Simulation summary

compound & symmetry & case & experiment & theory & remark & result \\
\hline
Rh3Ni & P63/mmc & - & - & r2SCAN & - & density of states N(E) averaged over approximately E$_{F}$ ± 0.2 eV 1.011 states/eV per atom; DOS spin polarization near E$_{F}$ -27.76 %; largest local spin magnetic moment μ$_{spin}$ 1.077 μ_B \\
Ga4Al3P3Sb4 & R3m & +0.8% biaxial strain in the (0001) plane & - & r2SCAN & - & (0001) out-of-plane strain -0.364 % \\
SNF & P$\bar{4}$2$_{1}$c, tetragonal & - & - & r²SCANh & - & absorption edge at α = 10 μm⁻¹ 5.360 eV; R(589 nm) 9.327 %; index of refraction at 589 nm 1.879; k at 589 nm 0.000; index of refraction at 193 nm 1.972; k at 193 nm 1.100 \\
BaTiP$_{2}$ & R$\bar{3}$m, rhombohedral & on the lattice of BaHfP2 & - & r2SCAN & - & K$_{0}$ 55 GPa \\
GeMg4O5 & I4/mmm & - & - & MACE-MPA-0 (machine-learned potential) & - & E$_{form}$ -2.32 eV atom⁻¹ \\
CaNbVO$_{6}$ & Cm, monoclinic & +4.5% shear strain between [010] and [100] & - & PET-OMat-S (machine-learned potential) & - & E(ε) − E(0) 3.941 meV atom⁻¹; shear stress τ 2.061 GPa \\
Fe2Co3Ge & C2/m & - & - & PBEsol+SOC & - & magnetic moment 1.51 μB per atom \\
In2CoNiSn2 & R3m & +1.6% biaxial strain in the (11-20) plane & - & r2SCAN & - & theoretical electronic band gap 0.00 eV \\
Nb4SSe6Te & Cm & - & - & r²SCAN+D3(BJ) & - & atomic volume 22.6 Å³ per atom \\
CoSnO3 & R-3 & -2% uniaxial strain along [0001] & - & PET-OMat-S (machine-learned potential) & - & atomic volume 11.7 Å³ per atom \\
PdSe2 & Pa-3 & -1% uniaxial strain along [010] & unstrained PdSe2 (Pbca): volume 21.20 Å³/atom (diffraction) & LDA+SOC & - & atomic volume 18.9 Å³ per atom \\
NbMn$_{2}$Te$_{6}$ & C2/m, monoclinic & on the lattice of NbTi2Te6 & - & HSE06 & - & density of states N(E) averaged over approximately E$_{F}$ ± 0.2 eV 0.385 states/eV per atom; DOS spin polarization near E$_{F}$ 73.18 %; largest local spin magnetic moment μ$_{spin}$ 4.050 μ_B \\
cubic potassium manganese chloride & - & at 4 GPa & KMnCl3 (α, Pnma) at ambient pressure: ordered moment 4.6 μB (for Mn) & LDA & - & hole conductivity effective mass (directional harmonic mean) 0.891 mₑ; largest local spin magnetic moment μ$_{spin}$ 4.079 μ_B \\
HfSn$_{2}$SSe$_{5}$ & P3m1, trigonal & - & - & r²SCAN+D3(BJ) & - & E$_{form}$ -0.86 eV atom⁻¹ \\
CuCd$_{2}$ScTe$_{4}$ & Aem2, orthorhombic & - & - & HSE06 & - & energy difference ΔE with respect to the I$\bar{4}$2m ordered configuration 4.990 meV atom⁻¹ \\
Zr$_{3}$GeP & Cmcm, orthorhombic & - & - & optB86b-vdW & doubtful: it includes the strain energy of another functional's geometry & E$_{form}$ -0.99 eV atom⁻¹ \\
VMoNbS6 & Cm & - & - & rev-vdW-DF2 & - & atomic volume 17.8 Å³ per atom \\
ordered Zr$_{1.5}$Ti$_{0.5}$CGa & P3m1, trigonal & - & - & PBEsol & - & C33 239.7 GPa; C44 91.31 GPa; polycrystalline Poisson's ratio ν (Hill average) 0.215; polycrystalline longitudinal sound velocity 6.479 km s⁻¹; aggregate shear-wave velocity V$_{S}$ 3.901 km s⁻¹; Debye characteristic temperature from elastic data 511.6 K \\
Sb4S3 & R-3m & +1% biaxial strain in the (0001) plane & - & LDA & - & atomic volume 25.1 Å³ per atom \\
FePt$_{3}$Co$_{12}$ & P4/mmm, tetragonal & - & - & MACE-MPA-0 (machine-learned potential) & - & C44 133.5 GPa; polycrystalline Poisson's ratio ν (Hill average) 0.282; polycrystalline longitudinal sound velocity 5.384 km s⁻¹; aggregate shear-wave velocity V$_{S}$ 2.965 km s⁻¹; Debye characteristic temperature from elastic data 429.4 K \\
Nb2NiAl3 & R-3m & - & - & HSE06 & - & E$_{form}$ -0.57 eV atom⁻¹ \\
PbHfS$_{3}$ & R3m, rhombohedral & - & PbHfS3 (orthorhombic, Pnma): density 6.84 g/cm³ (X-ray density) & HSE06 & - & mass per unit volume 6.343 g/cm³; ⟨d$_{NN}$⟩ 2.521 Å; lattice parameter a 7.004 Å; c-axis length 8.908 Å; shortest interatomic distance involving Pb 2.782 Å \\
MgSc5Mn3Ni3 & Imm2 & - & - & MACE-MPA-0 (machine-learned potential) & - & E$_{form}$ -0.14 eV atom⁻¹ \\
Y$_{2}$SeO$_{6}$ & I$\bar{4}$2m, tetragonal & - & - & AM05 & - & theoretical electronic band gap 3.69 eV \\